Calculated properties

Q: What does HSE06 give for the (11-20) facet of magnesium mercury zinc sulfide (MgHgZn2S4) in R3m (t_film = 5.9 Å)?
A: The electron affinity (EA) is 3.42 eV.

Task: estimate the BEEF-vdW result for the point defect F_O (3-fold site) in strontium scandium zirconium oxide (Sr2ScZrO6) in C2/m (1/18 substitution) (remark: doubtful: it includes the strain energy of another functional's geometry).
Answer: energy of substitution -3.37 eV

Q: What does WC give for the (110) facet of intermetallic Au5Zn4Al in P4/mmm (t_film = 8.9 Å) (remark: doubtful: it includes the strain energy of another functional's geometry)?
A: The γ_surf is 1.25 J m-2.

Task: estimate the r²SCAN result for Cr5B2Ge in I4/mcm.
Answer: unit cell dimension a 5.591 Å and c lattice constant 10.49 Å

Task: estimate the HSE06+D3(BJ) result for a sheet of HfZr3S8 in P2/m (1 layer).
Answer: electron affinity (EA) 5.06 eV

Q: What does PBEsol give for Hg3CdS3Se in P1?
A: The unit cell dimension a is 4.199 Å, the unit-cell edge length b is 7.276 Å, the c lattice constant is 8.044 Å, the ρ_calc is 7.048 g cm⁻³, the nearest-neighbor distance averaged over all atoms is 2.555 Å and the average distance between Hg and its 4 nearest neighbours is 2.578 Å.

Measurements on SnSSe (alloy, P-3m1) find a band gap of 1.59 eV (nanostructure, diffuse reflectance).
Q: What does HSE06 give for the point defect V_Sn^{0} in SnSSe in C2 (36 atoms per supercell)?
A: The calculated max. energy gap near EF is 2.117 eV and the calculated ε(lowest unoccupied) − ε(highest occupied) is 2.117 eV.

As measured, undoped ZnSnP2 (I-42d) has a band gap of 1.66 eV.
Task: estimate the r²SCAN result for the point defect Cr_Sn in chalcopyrite zinc tin diphosphide (1/8 substitution).
Answer: calculated max. energy gap near EF 0.456 eV and calculated ε(lowest unoccupied) − ε(highest occupied) 0.456 eV

Task: estimate the PET-MAD-S 1.6 (machine-learned potential) result for intermetallic ScZrInGa in P4mm.
Answer: cell volume per atom 20.3 Å³ per atom

Task: estimate the HSE06 result for the (10-10) facet of potassium scandium selenide (KScSe2) in P-3m1 (t_film = 13.6 Å).
Answer: valence band maximum below the vacuum level 5.47 eV

Q: What does PBEsol give for intermetallic RuGa in P4/mmm (-1.5% biaxial strain in the (001) plane)?
A: The unit cell dimension a is 2.946 Å and the c lattice constant is 3.037 Å.

Task: estimate the PBEsol result for LiCsTeBr2Cl4 in C2.
Answer: me* 1.48 m_0

Q: What does r²SCAN give for the point defect Sc_Y (next to 12 Ni and 4 Y) in intermetallic Y3Ni8Ag in R3m (1/9 substitution)?
A: The average DOS within approximately ±0.4 eV of the Fermi level is 0.806 states/eV per atom.

Q: What does r2SCAN+SOC give for the (110) facet of vanadium tungsten nitride (V3W3N4) in P4mm (t_film = 4.1 Å)?
A: The calculated band gap is 0.00 eV.

Task: estimate the HSE06 result for the (100) facet of lanthanum iridium gallium germanide (LaIr2GaGe) in P4/nmm (t_film = 12.6 Å) (remark: doubtful: it includes the strain energy of another functional's geometry).
Answer: γ_surf 1.41 J m-2

Q: What does PBEsol give for the (11-20) facet of intermetallic SrMgZn in P-6m2 (t_film = 7.2 Å)?
A: The γ_surf is 0.70 J m-2.